First-principles data

* tetragonal Al2PN [P-4m2, no. 115], at the lattice parameters of Ga2PN: DFT-PBE total density of states (TDOS) at E_F 0.076 states/eV per atom
* CuO, sheet, on the lattice of SnO: DFT-PBE work function φ 4.84 eV
* trigonal ScGaSb2 [P3m1, no. 156], at the lattice parameters of AlGaSb2: hybrid DFT (HSE06) calculated minimum vertical band gap 1.451 eV
* GaS, sheet: PW91 softest optical mode frequency at q = 0 (negative if unstable) 68.13 cm^-1
* β-Zr [Im-3m, no. 229]: CHGNet 0.3.0 (machine-learned potential) average volume per atom 23.0 Å^3/atom; vs observed: volume = 23.72 Å³/atom (diffraction)
* tetragonal AgGaO2 [P4/mmm, no. 123]: DFT (LDA) ⟨v_F⟩ 2.248 10⁵ m/s
* monoclinic Sn4Ge3Si5 [Cm, no. 8]: DFT-PBEsol formation energy from the elements 0.19 eV/atom
* La3InC [Pm-3m]: revPBE electronic density of states near the Fermi level (within about 0.2 eV) 0.707 states/eV per atom
* cubic Pb2ZrSnO6 [Fm-3m, no. 225]: DFT-PBEsol density 8.634 g cm⁻³, average nearest-neighbor distance ⟨d_NN⟩ 2.217 Å, a-axis lattice constant 8.214 Å, ⟨d_NN⟩ (Sn site, 6-fold coordination) 2.042 Å
* monoclinic Hg5Se2Te3 [C2, no. 5], -3% (001) biaxial strain: DFT (LDA) strain energy E_s 8.538 meV atom⁻¹, mean biaxial stress (tension positive) -1.552 GPa
* GaSe, atomically thin sheet: DFT-PBEsol electron effective mass 0.15 m₀
* tetragonal SrN2 [I4/mmm, no. 139]: DFT (r2SCAN) average volume per atom 15.2 Å^3/atom
* tetragonal GaSbP2 [P-4m2, no. 115]: optB88-vdW average volume per atom 26.1 Å^3/atom
* tetragonal Zr2SnGeO8 [I-42m, no. 121]: hybrid DFT (HSE06) calculated minimum vertical band gap 4.007 eV
* monoclinic ZrTa2C3 [C2/m, no. 12]: DFT-PBE density 11.55 g cm⁻³, average nearest-neighbor distance ⟨d_NN⟩ 2.251 Å, a-axis lattice constant 5.562 Å, lattice parameter b 9.631 Å, c 5.572 Å, lattice parameter β (conventional cell) 109.5 °
* orthorhombic NiRu2 [Immm, no. 71]: DFT (LDA) average volume per atom 12.2 Å^3/atom